| formula | space group | case | theory | remark | computed band-gap energy [eV] | measured |
|---|---|---|---|---|---|---|
| (100)-oriented orthorhombic intermetallic VRh2Pt surface | Ama2 | thickness t = 4.3 Å | HISS | - | 0.00 | - |
| tetragonal magnesium manganese silicide (MgMnSi) | P4/nmm | - | HSEsol | - | 0.00 | - |
| cubic intermetallic NaCaTlSn | F-43m | - | r2SCAN+D3(BJ)-ATM | - | 0.19 | - |
| Ba2Zn | - | (110) film, about 12 Å thick, with Hf for the outermost Ba | DFT (r2SCAN) | - | 0.00 | - |
| (110)-oriented tetragonal intermetallic Fe5Co3PdNi surface | P4mm | thickness t = 3.8 Å | hybrid DFT (HSE06) | - | 0.00 | - |
| tetragonal La3Ni2N3P2 | I4/mmm | - | DFT (PBEsol) | - | 0.00 | - |
| orthorhombic hafnium antimonide (Hf2Sb) | Fmmm | - | DFT (r2SCAN) | - | 0.00 | - |
| (001)-oriented monoclinic intermetallic Sr5Ga2 surface | C2/c | thickness t = 8.1 Å | hybrid DFT (HSE06) | - | 0.00 | - |
| hexagonal potassium zinc antimonide (KZnSb) | P-6m2 | (11-20) surface, thickness t = 9.0 Å | hybrid DFT (HSE06) | - | 1.41 | - |
| (110)-oriented tetragonal intermetallic Zr2TaRh surface | P4/mmm | thickness t = 7.0 Å | DFT (PBEsol) | - | 0.00 | - |
| rock salt SnTe | - | - | LAK | doubtful: the gap is so narrow that the bands may be crossed or inverted | 0.14 | band gap 0.3 eV (0 K) |
| tetragonal intermetallic Ta5Mo4 | I4/mmm | - | MGGAC | - | 0.00 | - |
| tetragonal CePdAl3 | - | - | DFT (PBEsol) | - | 0.00 | CePdAl3 (alloy, I4mm): band gap 0 eV (metallic, no gap) |
| Ti3W2Zn | P4/mmm | (110) surface, 4.5 Å film | hybrid DFT (HSE06) | - | 0.00 | - |
| (100)-oriented tetragonal SrRuPF surface | P4/nmm | thickness t = 4.0 Å | hybrid DFT (HSE06) | - | 0.52 | - |
| orthorhombic strontium cerium oxide (Sr2CeO4) | Pbam | - | sX-LDA | - | 4.63 | - |
| (110)-oriented cubic intermetallic YRhPdZn surface | F-43m | thickness t = 4.5 Å | DFT (PBEsol) | - | 0.00 | - |
| tetragonal barium magnesium silicide (BaMg2Si2) | I4/mmm | (100) surface, thickness t = 13.8 Å | hybrid DFT (HSE06) | - | 0.00 | - |
| (101)-oriented tetragonal intermetallic Ti5AlPb2 surface | I4/mcm | thickness t = 11.6 Å | DFT (PBEsol) | - | 0.00 | - |
| IrRh2In3 | - | (010) film, about 13 Å thick ({110} on the underlying cubic axes), with Tl for the outermost In | LDA (VWN) | - | 0.00 | - |
| monoclinic ordered CdAl0.5Ga0.5AsS | Pm | - | hybrid DFT (HSE06) | - | 1.72 | - |
| Ni3GeTe2 | P63/mmc | - | r2SCAN+D3(BJ) | - | 0.00 | - |
| (100)-oriented tetragonal GaAl2AsSb2 surface | I-4m2 | thickness t = 4.2 Å | DFT (PBEsol) | - | 1.18 | - |
| monoclinic Cs2ZnSnTe2Se2 | C2 | - | WC | - | 1.37 | - |
| (100)-oriented tetragonal YCuOSe surface | P4/nmm | thickness t = 3.8 Å | HISS | - | 2.34 | bulk YCuOSe (P4/nmm): optical gap 2.58 eV (polycrystal, bulk sample) |
| monoclinic copper hafnium sulfide (Cu2HfS3) | P21/m | (100) surface, thickness t = 18.1 Å | hybrid DFT (HSE06) | - | 1.47 | - |
| MgSc6Cu5 | Cmmm | - | hybrid DFT (HSE06) | - | 0.00 | - |
| orthorhombic scandium indium nitride (ScIn2N3) | Immm | (010) surface, thickness t = 4.6 Å | DFT (r2SCAN) | - | 0.92 | - |
| (0001)-oriented rhombohedral intermetallic Rh3Al4 surface | R-3m | thickness t = 13.4 Å | hybrid DFT (HSE06) | - | 0.00 | - |
| orthorhombic potassium palladium telluride (K2PdTe2) | Immm | - | hybrid DFT (HSE06) | - | 0.91 | - |
| monoclinic cesium gold selenide (CsAuSe3) | C2/c | (001) surface, thickness t = 10.6 Å | hybrid DFT (HSE06) | - | 2.42 | - |
| monoclinic HfTi2Te4Se2 | C2/c | - | vdW-DF | - | 0.00 | - |